First-principles data

Measurements on FRb (Fm-3m) find an optical gap of 9.5 eV (lowest absorption peak). At the DD-RSH-CAM with spin-orbit coupling level, B1 FRb (using the r²SCAN-relaxed structure) shows a theoretical minimum direct band gap of 11.95 eV.